First-principles data

crystal  space group  system  theory  remark  result  measured
Y2Pt2In  P4/mbm  -  HSE12s+SOC  -  calculated band gap 0.0 eV  -
FeCo4Si2  R-3m  -  PET-OMat-S (machine-learned potential)  -  bulk modulus 196 GPa  -
Sc2Te3  Fddd  at 0.5 GPa  GGA-PBEsol  -  calculated band gap 0.0 eV  -
Ba3Al2Ge2  Immm  -  PET-MAD-S 1.6 (machine-learned potential)  -  formation energy -0.6 eV per atom  -
CoNi6Sb  P4/mmm  -0.5% biaxial strain in the (110) plane  r²SCAN  -  volume 12 Å³ per atom  -
NiIr2Se4  C2/m  -0.8% [001] uniaxial strain  r²SCAN+rVV10  -  density of states within about 0.2 eV of the Fermi level 0.703 states/eV per atom  -
Fe4CoNi15  P4/mmm  external pressure of 3 GPa  r²SCAN  -  density of states within about 0.4 eV of the Fermi level 0.709 states/eV per atom; spin polarisation near the Fermi level -59.89 %; largest spin moment on one atom 3.195 μB  -
TlAu2BiCl6  R-3  -  HSE  doubtful: it relaxed to a cell whose proportions differ from the given one's by over 8%  calculated smallest direct gap 3.526 eV  -
trirutile-type nickel tantalate  -  -  PBEsol+U  -  largest spin moment on one atom 1.744 μB  ordered moment = 1.93 μB (tri-rutile, for Ni, 2 K, neutron powder diffraction)
Nb2TiTa2C5  R3m  -  SevenNet-l3i5 (machine-learned potential)  -  volume 11 Å³ per atom  -
Y3ScO6  R-3  biaxial ε∥ = +1.5%, (10-10) plane  HSE  -  volume 14 Å³ per atom  -
PbSbAsO6  P312  cell parameters taken from BaSbAsO6  GGA-PBEsol  -  calculated smallest direct gap 2.671 eV  -
MnPb3O8  R-3m  -  BEEF-vdW  doubtful: it relaxed to a cell whose proportions differ from the given one's by over 8%  volume 15 Å³ per atom  -
Y3Sc3AsS5  Cm  -  r²SCAN+rVV10  -  volume 20 Å³ per atom  -
MgCdO2  P4/nmm  -  PBEsol+SOC  doubtful  hole mass (harmonic mean over directions) 0.743 m_e  -
Ga8Te5Se3  Pm  Pm configuration, 36% heteroatomic pairs  rev-vdW-DF2  doubtful: the gap is so narrow that the bands may be inverted  hole mass (harmonic mean over directions) 0.191 m_e  -
Ag3Al5  Cm  biaxial ε∥ = -2%, (001) plane  LDA  -  density of states within about 0.2 eV of the Fermi level 0.257 states/eV per atom  -
YSF  P4/nmm  on the lattice of NdSF  r²SCAN  -  median energy of the optical transitions 6.173 eV  -
Co2Pt2PdNi  P4mm  biaxial ε∥ = -1.5%, (001) plane  PBEsol+SOC  -  density of states within about 0.2 eV of the Fermi level 1.097 states/eV per atom; largest spin moment on one atom 1.853 μB; largest orbital moment on one atom, in size 0.090 μB  -
B3AlNP3  Amm2  -  SevenNet-0 (machine-learned potential)  -  elastic Debye temperature 603.7 K  -
Sn4HgSe5  I4/mmm  -  HSE  doubtful: it includes the strain energy of another functional's geometry  formation energy -0.3 eV per atom  -
BiVCl6  R-3  +2% [0001] uniaxial strain  r²SCAN  doubtful  energy relative to the unstrained cell 28.11 meV/atom  -
Co4InNi  P-6m2  -  LDA  -  volume 12 Å³ per atom  -
C14H24Ge2  C2/m  at 2 GPa  rVV10  -  volume 9 Å³ per atom  -